Y<sub>2</sub>ScNiCu<sub>2</sub>Al<sub>3</sub> [Amm2, No. 38], Cd<sub>Cu</sub>, sublattice concentration 1/8 | r2SCAN | lattice parameter along the a axis: 4.000 Å | cell length b: 11.94 Å | lattice constant c: 6.889 Å | average distance from the impurity site to the 9 nearest atoms: 2.924 Å | change in cell volume per atom: 1.679 %
BaPdN [P42/mmc], C substituting for N, 1 in 8 | r2SCAN | lattice parameter along the a axis: 3.915 Å | lattice constant c: 8.284 Å | average distance from the impurity site to the 2 nearest atoms: 1.905 Å | change in cell volume per atom: 0.658 %
Ba<sub>4</sub>AgZn<sub>3</sub> [Pmm2, No. 25] | r2SCAN | lattice parameter along the a axis: 4.706 Å | cell length b: 5.155 Å | lattice constant c: 11.70 Å
Ni<sub>8</sub>AgCu<sub>3</sub>Sn<sub>4</sub> [P4/mmm, No. 123], Zn<sub>Sn</sub> (next to 4 Ag, 2 Cu and 8 Ni), sublattice concentration 1/8 | r2SCAN | lattice parameter along the a axis: 3.908 Å | lattice constant c: 13.71 Å | average distance from the impurity site to the 14 nearest atoms: 2.779 Å | change in cell volume per atom: -1.560 %
In<sub>2</sub>PBi [I-42d, No. 122] | r2SCAN | lattice parameter along the a axis: 6.343 Å | lattice constant c: 12.50 Å
Zn<sub>3</sub>Ga<sub>2</sub>Ge<sub>3</sub>N<sub>8</sub> [P-4, No. 81] | r2SCAN | lattice parameter along the a axis: 4.533 Å | lattice constant c: 8.855 Å
TiSn2S2Se4 [P-3m1], P substituting for Se (next to 3 Ti), 1 in 16 | r2SCAN+D3(BJ) | lattice parameter along the a axis: 3.686 Å | lattice constant c: 18.06 Å | average distance from the impurity site to the 3 nearest atoms: 2.442 Å | change in cell volume per atom: -1.060 %
Cu<sub>2</sub>WO<sub>4</sub> [P-1, No. 2], Ca<sub>Cu</sub> (site 1 of 5), sublattice concentration 1/8 | r2SCAN | lattice parameter along the a axis: 5.875 Å | cell length b: 8.201 Å | lattice constant c: 8.265 Å | average distance from the impurity site to the 2 nearest atoms: 2.234 Å | change in cell volume per atom: 3.257 %
CeZn<sub>2</sub>Al<sub>2</sub> [I4/mmm, No. 139], Cd<sub>Zn</sub>, sublattice concentration 1/10 | PBEsol | lattice parameter along the a axis: 4.174 Å | lattice constant c: 10.80 Å | average distance from the impurity site to the 5 nearest atoms: 2.628 Å | change in cell volume per atom: 1.853 %
Ni2AgIn [P-3m1] | r2SCAN | lattice parameter along the a axis: 5.096 Å | lattice constant c: 8.729 Å | mass density: 8.628 g/cm^3 | average nearest-neighbor distance: 2.574 Å | smallest interatomic separation: 2.548 Å
Al3B3As4Sb2 [P3m1] | r2SCAN | lattice parameter along the a axis: 3.812 Å | lattice constant c: 19.10 Å
ordered GaP<sub>0.25</sub>As<sub>0.25</sub>Sb<sub>0.5</sub> [Amm2, No. 38] | r2SCAN | lattice parameter along the a axis: 4.134 Å | cell length b: 8.265 Å | lattice constant c: 11.71 Å
Cs<sub>2</sub>CeBr<sub>6</sub> [P-3m1, No. 164] | r2SCAN | lattice parameter along the a axis: 7.874 Å | lattice constant c: 6.426 Å | mass density: 4.261 g/cm^3 | average nearest-neighbor distance: 3.033 Å | average distance between each Br atom and its closest neighbour: 2.784 Å
FePt3Cu4 [P-1] | r2SCAN | lattice parameter along the a axis: 2.710 Å | cell length b: 4.598 Å | lattice constant c: 8.669 Å | mass density: 13.99 g/cm^3 | average nearest-neighbor distance: 2.614 Å | average nearest-neighbor distance around Fe (CN = 12): 2.643 Å
La4RuZn2 [C2/m] | r2SCAN | lattice parameter along the a axis: 11.65 Å | cell length b: 5.277 Å | lattice constant c: 7.876 Å
X1-lutetium oxyorthosilicate, S<sub>O</sub> (site 2 of 5), sublattice concentration 1/20 | HSE06 | lattice parameter along the a axis: 9.424 Å | cell length b: 6.542 Å | lattice constant c: 6.797 Å | mean distance between the dopant and the closest atom: 2.095 Å | change in cell volume per atom: 4.478 %
Ca<sub>2</sub>Au<sub>3</sub>Bi [P6/mmm, No. 191], Sr<sub>Ca</sub> (next to 12 Au and 2 Ca), sublattice concentration 1/12 | r2SCAN | lattice parameter along the a axis: 9.677 Å | lattice constant c: 3.607 Å | average distance from the impurity site to the 14 nearest atoms: 3.389 Å | change in cell volume per atom: 1.004 %
Y5InAl4 [P4/mmm] | r2SCAN | lattice parameter along the a axis: 3.607 Å | lattice constant c: 18.42 Å | mass density: 4.623 g/cm^3 | average nearest-neighbor distance: 3.134 Å | smallest interatomic separation: 3.114 Å
InGa<sub>4</sub>AlP<sub>6</sub> [Pmm2, No. 25], B<sub>Ga</sub> (site 2 of 4), sublattice concentration 1/8 | r2SCAN | lattice parameter along the a axis: 3.848 Å | cell length b: 3.851 Å | lattice constant c: 16.43 Å | average distance from the impurity site to the 4 nearest atoms: 2.068 Å | change in cell volume per atom: -4.087 %
KMgAsO<sub>4</sub> [C2, No. 5] | HSE06 | lattice parameter along the a axis: 5.591 Å | lattice constant c: 7.957 Å | mass density: 2.701 g/cm^3 | average nearest-neighbor distance: 1.875 Å | average nearest-neighbor distance around Mg (CN = 4): 1.946 Å
RbAmCO5 [P63/mmc] | PBEsol | lattice parameter along the a axis: 5.085 Å | lattice constant c: 10.75 Å; vs experiment: a = 5.12, c = 10.46 Å (diffraction)
Ti<sub>2</sub>PdSi<sub>2</sub> [P4/mbm, No. 127] | r2SCAN | lattice parameter along the a axis: 6.237 Å | lattice constant c: 3.781 Å
NaCl-type calcium selenide | r2SCAN | lattice parameter along the a axis: 5.943 Å | mass density: 3.767 g/cm^3 | average nearest-neighbor distance: 2.972 Å | average nearest-neighbor distance around Ca (CN = 6): 2.972 Å; vs experiment: a = 5.91 Å (host lattice for dilute Eu2+ doping), density 3.82 g/cm³
Ga5Al2As6Sb [Cm] | HSE06 | lattice parameter along the a axis: 7.049 Å | cell length b: 4.067 Å | lattice constant c: 23.38 Å